Task: estimate the MACE-MPA-0 (machine-learned potential) result for GeBiSbTe4 in I-4m2 (remark: without LO-TO splitting).
Answer: ω_max(Γ) 122 cm⁻¹

Task: estimate the PBE+D3 result for Zn2PCl in P3m1, trigonal (remark: without LO-TO splitting).
Answer: ω_max(Γ) 352 cm⁻¹

Q: What does SevenNet-l3i5 (machine-learned potential) give for ordered AlAs0.4Sb0.6 in I-4m2, tetragonal ((001) plane strained biaxially by +1%) (remark: without LO-TO splitting)?
A: The ω_max(Γ) is 325 cm⁻¹.

Q: What does DFT-PBEsol give for a two-dimensional crystal of MoSe2 (under an in-plane biaxial strain of +1%) (remark: without LO-TO splitting)?
A: The ω_max(Γ) is 353 cm⁻¹.

Q: What does SevenNet-l3i5 (machine-learned potential) give for Hf2W2AlC3 in P-3m1 (remark: without LO-TO splitting)?
A: The ω_max(Γ) is 696 cm⁻¹.

Task: estimate the PBE+D3(BJ) result for MoSeTe in R3m (+4.5% shear strain between [1-100] and [11-20]) (remark: without LO-TO splitting).
Answer: ω_max(Γ) 316 cm⁻¹

Task: estimate the PET-MAD-S 1.6+D3(BJ) (machine-learned potential) result for Ga8As7P in P3m1 (-2.4% biaxial strain in the (0001) plane, other dimensions held) (remark: without LO-TO splitting).
Answer: ω_max(Γ) 378 cm⁻¹

Q: What does PET-OMat-S (machine-learned potential) give for CoAl5 in R-3c, rhombohedral (remark: without LO-TO splitting)?
A: The ω_max(Γ) is 404 cm⁻¹.

Task: estimate the DFT-PBE result for elpasolite Cs2LiLaI6 (remark: without LO-TO splitting).
Answer: ω_max(Γ) 165 cm⁻¹

Q: What does DFT-PBE give for MgYGaO4 in I4mm, tetragonal (remark: without LO-TO splitting)?
A: The ω_max(Γ) is 748 cm⁻¹.

Task: estimate the SevenNet-0 (machine-learned potential) result for HfNb2TiSi8 in Cm, monoclinic (remark: without LO-TO splitting).
Answer: ω_max(Γ) 373 cm⁻¹

Q: What does rigid-ion Morse (force field) give for ZrSiO4 in F-43m (remark: without LO-TO splitting)?
A: The ω_max(Γ) is 1073 cm⁻¹.
When ZrSiO4 (zircon, tetragonal, I41/amd) is measured, the highest zone-centre phonon is 1008 cm⁻¹ (Raman spectroscopy).

Task: estimate the DFT-PBE result for rhombohedral Sb in R-3m, rhombohedral ((0001) plane strained biaxially by -2%) (remark: without LO-TO splitting).
Answer: ω_max(Γ) 147 cm⁻¹
Experiment gives Sb (R-3m) a highest zone-centre phonon of 150 cm⁻¹ (at room temperature, by Raman spectroscopy, on crystalline antimony of 99.999% purity).

Q: What does DFT-PBEsol give for Zn4SnSiO8 in I-4, tetragonal (-1.5% biaxial strain in (110), no Poisson relaxation) (remark: without LO-TO splitting)?
A: The ω_max(Γ) is 870 cm⁻¹.

Q: What does DFT-PBE give for ZrCrN2 in P4/mmm (remark: without LO-TO splitting)?
A: The ω_max(Γ) is 541 cm⁻¹.

Task: estimate the rigid-ion Morse (force field) result for SnGe2SiO8 in Pmmm, orthorhombic (remark: without LO-TO splitting).
Answer: ω_max(Γ) 989 cm⁻¹

Q: What does PET-OMat-S (machine-learned potential) give for Hf2WTaO8 in Cmmm (remark: without LO-TO splitting)?
A: The ω_max(Γ) is 791 cm⁻¹.

Q: What does DFT-PBEsol give for rocksalt LaAs in Fm-3m, cubic (ε = +1% along [111], all other strain components zero) (remark: without LO-TO splitting)?
A: The ω_max(Γ) is 129 cm⁻¹.

Task: estimate the DFT-PBE result for KLaTi2O6 in P4/mmm, tetragonal (remark: without LO-TO splitting).
Answer: ω_max(Γ) 707 cm⁻¹

Q: What does DFT-PBEsol give for RuSe2 in Pnnm, orthorhombic (under uniaxial strain of -0.8% in the [010] direction) (remark: without LO-TO splitting)?
A: The ω_max(Γ) is 292 cm⁻¹.

Task: estimate the PET-OMAD-S (machine-learned potential) result for ordered Sn0.5Si0.5C in R3m, rhombohedral ((0001) plane strained biaxially by +0.8%) (remark: without LO-TO splitting).
Answer: ω_max(Γ) 784 cm⁻¹

Task: estimate the PET-OMat-S (machine-learned potential) result for Li3Zn in Fm-3m, cubic (constrained to the Li3Au lattice) (remark: without LO-TO splitting).
Answer: ω_max(Γ) 393 cm⁻¹

Task: estimate the MACE-MPA-0 (machine-learned potential) result for In2GaAlS6 in R3, rhombohedral (remark: without LO-TO splitting).
Answer: ω_max(Γ) 328 cm⁻¹

Q: What does DFT-PBEsol give for cubic CsPbBr3 in Pm-3m, cubic (under uniaxial strain of -0.8% in the [111] direction) (remark: without LO-TO splitting)?
A: The ω_max(Γ) is 92 cm⁻¹.